First-principles data

Formula & Symmetry & Case & Theory & Result & experiment \\
\hline
trigonal Se$_{2}$TeZn$_{3}$ & P3m1, No. 156 & substitutional Cl impurity at the Se site (site 1 of 2), site fraction 1/8 & DFT-r2SCAN & calculated widest band gap in the vicinity of the Fermi level 0.865 eV; calculated energy gap between occupied and unoccupied states 0.000 eV & - \\
orthorhombic distrontium stannate (Sr$_{2}$SnO$_{4}$) & Cmce, No. 64 & substitutional Na impurity at the Sr site, site fraction 1/8 & DFT-HSE06 & calculated widest band gap in the vicinity of the Fermi level 3.688 eV; calculated energy gap between occupied and unoccupied states 0.655 eV; total magnetic moment per cell 1 μ_B; maximum local spin moment 0.574 μ_B & undoped Sr2SnO4 (Cmce): optical gap = 4.6 eV (roughly, at an unstated temperature, by optical absorption) \\